Simulation summary

## Ba2TiNbO6 (space group P4/mmm)
PBEsol results
V/N: 13.2 Å³/atom

## ZrSiO4 (space group P-3m1)
PBE results
V/N: 22.9 Å³/atom
lab value: ZrSiO4 (I41/amd): volume = 10.97 Å³/atom (diffraction)

## trigonal Al₃PAs₂ (space group P3m1), under 2 GPa pressure
GFN1-xTB (tight binding) results
V/N: 20.9 Å³/atom

## trigonal ordered Cd₀.₅Zn₀.₅S (space group P3m1)
PBE results
V/N: 23.1 Å³/atom